Simulation summary

r²SCAN run on AsCdPSi (space group I2_12_12_1) finished: formation energy from the elements = -0.2 eV/atom
evGW0@r2SCAN run on La2O7Zr2 (space group C2/m) finished: calculated minimum direct energy gap = 5.944 eV
GGA-PBEsol run on CoB (space group P63/mmc) finished: DOS within ~0.2 eV of EF = 0.198 states/eV per atom, mean magnitude of the group velocity on the Fermi surface = 5.224 10⁵ m/s
r2SCAN+D4 run on LiSi (space group P3m1) finished: formation energy from the elements = -0.1 eV/atom; vs measured: LiSi (I41/a): formation enthalpy = -37 kJ/mol (at 298 K, from hydrogen sorption equilibria)
HSE run on N5TaTi2W2 (space group P3m1) finished: DOS within ~0.2 eV of EF = 0.308 states/eV per atom
GGA-PBEsol run on MgSe3Sr2 (space group Immm) finished: optical constant n at 193 nm = 1.932, optical extinction coefficient at a wavelength of 193 nm = 1.976, polarization-averaged long-wavelength refractive index = 2.440
GGA-PBEsol run on As4K3RbSn2 (space group Cm) finished: maximum zone-centre phonon frequency ω_max of the modelled cell = 230.7 cm^-1
HSE03 run on FeGe2LaMn (space group I-4m2) finished: magnetic moment = 1.4 μB per atom
PET-OMat-S (machine-learned potential) run on BaCuNi (space group P-6m2) finished: volume = 23 Å3/atom
PET-OMAD-S (machine-learned potential) run on Al2SiTe (space group I-42d) finished: lowest optical phonon frequency at Γ (imaginary shown as negative) = 69.18 cm^-1, direction-averaged lattice contribution to the thermal conductivity at 300 K = 12.97 W/(m·K), 300 K lattice thermal conductivity (LTC) transverse to the c axis = 13.25 W/(m·K), lattice thermal conductivity parallel to c (300 K) = 12.42 W/(m·K), average κL at 300 K (isotopically pure) = 13.46 W/(m·K)
PET-MAD-S 1.6 (machine-learned potential) run on ordered Ga0.75Al0.25N (space group I-42m) finished: volume = 11 Å3/atom
r²SCAN run on AlLuOY2 (space group P4/mmm), at 10 GPa finished: volume = 19 Å3/atom
r²SCAN run on CuPd2Ti (space group I4/mmm) finished: phonon-limited in-plane resistivity ρab at 300 K = 15.55 μΩ-cm, phonon-induced electrical resistivity in the c direction at 300 K = 7.791 μΩ-cm, EPC constant λ = 0.174, electronic MFP λe (T = 300 K) = 11.46 nm
SOGGA run on Al2NbRhRu2 (space group P4mm) finished: formation energy from the elements = -0.6 eV/atom
r²SCAN run on AgTiZr4 (space group P4/mmm) finished: DOS within ~0.2 eV of EF = 1.147 states/eV per atom, free-carrier plasma energy averaged over all directions = 3.549 eV, basal-plane Drude plasma energy ħω_p = 4.061 eV, Drude ħω_p (c-axis component) = 2.188 eV, product of resistivity and electron mean free path, averaged over directions = 12.64 10⁻¹⁶ Ω m², ρλ perpendicular to the c-axis = 9.613 10⁻¹⁶ Ω m²
GGA-PBEsol run on LuYZr (space group P3m1) finished: product of resistivity and electron mean free path, averaged over directions = 13.42 10⁻¹⁶ Ω m², ρλ perpendicular to the c-axis = 11.33 10⁻¹⁶ Ω m², c-axis resistivity–mean free path product = 21.25 10⁻¹⁶ Ω m², νH = 0.281, polycrystalline longitudinal sound velocity = 3.548 km s⁻¹, polycrystalline shear wave velocity = 1.959 km s⁻¹